According to DFT (PBEsol), trigonal GaTl2AgF6 in P-3m1 has a bulk modulus B0 of 14 GPa.
According to r2SCAN meta-GGA, tetragonal Pd4Ag4Ge in I4/mmm (on the lattice of Cu4Ag4Ge) has an average nearest-neighbour interatomic distance of 2.725 Å and a Pd-site bond length averaged over the 12 nearest neighbours of 2.761 Å.
According to DFT (PBEsol), WP2 in Cmc21 (+2.25% shear strain between [010] and [100]) has an electrical resistivity at 300 K of 36 uOhm cm.
According to HSE06 hybrid DFT, orthorhombic NiSr2Si3 in Pmm2 has an E_f of -0.5 eV per atom.
According to DFT-LDA, rhombohedral ordered TiNiGe0.5Si0.5 in R3m has a theoretical direct band gap of 1.070 eV.
At the HSE06 hybrid DFT level, rhombohedral ordered Sc0.25In0.5Al0.25N in R-3m (+3.6% biaxial strain in the (0001) plane) shows a theoretical band-gap energy of 2.4 eV.
According to TASK, tetragonal ordered In0.25Ga0.5Al0.25P in P-42m (on the lattice of InGa2AlAs4) has a theoretical direct band gap of 2.007 eV.
According to WC, roquesite (copper indium disulfide) has a mean atomic volume of 21 Å3/atom. Measurements on it find a volume of 21.22 Å³/atom (diffraction).
At the DFT (PBEsol) level, tetragonal In4PN2Sb in P-4m2 shows a theoretical band-gap energy of 0.0 eV.
At the MACE-MPA-0 (machine-learned potential) level, orthorhombic VTiGe in Ima2 shows a mean atomic volume of 15 Å3/atom.
At the DFT (PBEsol) level, cubic WVNbZr in F-43m shows a θD from the mean sound velocity of 260.9 K.
At the HSE06+D3(BJ) level, trigonal MoTaS3Te in P3m1 (+1% biaxial strain in the (0001) plane) shows a mean atomic volume of 19 Å3/atom.
According to PET-OMat-S (machine-learned potential), monoclinic Mn6Se4TeS in Cm has an E_f of -0.3 eV per atom.
According to DFT (PBEsol), cubic TaAlCa2O6 in Fm-3m has a lowest optical phonon frequency at Γ (imaginary shown as negative) of -199.7 cm⁻¹, a direction-averaged optical dielectric constant of 4.430, a static refractive index n(0) averaged over directions of 2.105 and a refractive index difference ne − no of 0.000.
According to SG4, hexagonal AlGaZn3 in P63mc has an E_f of 0.0 eV per atom.
According to HISS, cubic AlCuPtZr in F-43m has a lowest optical phonon frequency at Γ (imaginary shown as negative) of 91.78 cm⁻¹.
According to r2SCAN+D3(BJ)-ATM+SOC, trigonal Hg2Au2YMg in P-3m1 has an average DOS within approximately ±0.2 eV of the Fermi level of 0.412 states/eV per atom.
At the r2SCAN meta-GGA level, tetragonal SbTeO in I4/mmm (remark: doubtful: two programs disagree under PBEsol) shows a lowest optical phonon frequency at Γ (imaginary shown as negative) of -145.8 cm⁻¹.
According to PET-MAD-S 1.6 (machine-learned potential), orthorhombic TaZrCo4Si4 in Cmmm (+1.6% biaxial strain in the (001) plane, other dimensions held) has an E_strained − E_unstrained of 9.704 meV atom⁻¹ and a mean in-plane normal stress in the tension-positive convention of 7.240 GPa.
According to PBEsol+SOC, trigonal Cu3YAs2 in P-3m1 (on the lattice of YCu3P2) has an average DOS within approximately ±0.2 eV of the Fermi level of 0.091 states/eV per atom.
According to PBEsol on HSE06 bands + SOC, tetragonal ordered CdSe0.5Te0.5 in P-4m2 (-0.75% uniaxial strain along [001]) has a directionally averaged electron mobility at 300 K of 963.9 cm²/(V s), a μn (∥ stress, 300 K) of 985.6 cm²/(V s), an average μe perpendicular to the stress direction at T = 300 K of 953.1 cm²/(V s), an isotropically averaged hole mobility (T = 300 K) of 73.06 cm²/(V s), a longitudinal hole mobility μh (along the stress, T = 300 K) of 56.55 cm²/(V s) and an average μh normal to the stress axis at 300 K of 81.32 cm²/(V s).
At the optB86b-vdW level, cubic ordered NaCaAs0.25P0.75 in P-43m shows a NaCaP–NaCaAs mixing energy (F-43m endmembers as reference) of 1.664 meV atom⁻¹.
At the WC level, AlB2 in P6/mmm shows an average DOS within approximately ±0.4 eV of the Fermi level of 0.125 states/eV per atom.
According to MACE-MPA-0 (machine-learned potential), orthorhombic Sn5AlFe4Mn2 in Immm has a speed of sound (shear waves, polycrystal) of 2.582 km s⁻¹ and a θD from the mean sound velocity of 327.4 K.